mBEEF gives the trigonal PtAgBi2(10-10) surface (space group P-3m1) (11.5 Å film) a work function Φ of 4.3 eV.

GGA-PBEsol predicts that tetragonal LaRu2Ge2 (space group I4/mmm) has a D(E) averaged from about 0.2 eV below to about 0.2 eV above E_F of 0.470 states/eV per atom.

GGA-PBEsol predicts that the (101) surface of Zr4AuAs (space group P4/mcc) (8.4 Å film) has a work function Φ of 3.7 eV.

PET-MAD-S 1.6 (machine-learned potential) predicts that monoclinic La8Pt2Se2Te3S (space group C2/m) has a G_VRH of 27.16 GPa, an E_Hill of 70.76 GPa, a frequency of the highest optical mode at Γ in the computed cell of 179.0 cm^-1, an enthalpy of mixing ΔH_mix from the Imma end members La4PtSeS2 and La4PtSeTe2 of 41.77 meV per atom, a Poisson's ratio ν_H in the Hill approximation of 0.302 and an aggregate compressional wave velocity V_P of 3.673 km s⁻¹.

optPBE-vdW predicts that a neutral C vacancy in Nb8CN3 (space group P-3m1) (48-atom cell) has a D(E) averaged from about 0.4 eV below to about 0.4 eV above E_F of 0.519 states/eV per atom.

r²SCAN+D3(BJ) predicts that a Cd dopant on a Zn site (Cd_Zn) (site 2 of 2) in tetragonal Zn5In2S8 (space group I-4m2) (1 in 10) has a calculated width of the largest electronic gap close to E_F of 2.001 eV and a calculated E_gap (HOMO-LUMO) of 2.001 eV. Experiment gives undoped Zn5In2S8 (P3m1) a band gap of 2.88 eV (powder, diffuse reflectance).

HSE gives Sr2CaPt7Al2 (space group C2/m) a D(E) averaged from about 0.4 eV below to about 0.4 eV above E_F of 0.289 states/eV per atom.

GGA-PBEsol predicts that the orthorhombic Ag2O3(110) surface (space group Fdd2) (8.1 Å film) has a γ_surf of 0.8 J m-2.

r²SCAN predicts that In2Al2PSb3 (space group Cmm2) has an electron effective mass m* of 0.17 m0.

GGA-PBEsol gives a neutral N vacancy (site 5 of 5) in Ga2B3N5 (space group Cm) (30-atom cell) a calculated width of the largest electronic gap close to E_F of 1.519 eV and a calculated E_gap (HOMO-LUMO) of 0.000 eV.

SG4 gives BaPtZn3 (space group I4mm) (remark: doubtful: it includes the strain energy of another functional's geometry) a ΔH_f of -0.3 eV per atom.

HSE gives a neutral Te-on-Ge antisite (Te_Ge) in monoclinic La4GePTe2 (space group P2/m) (32-atom cell) a D(E) averaged from about 0.4 eV below to about 0.4 eV above E_F of 0.319 states/eV per atom.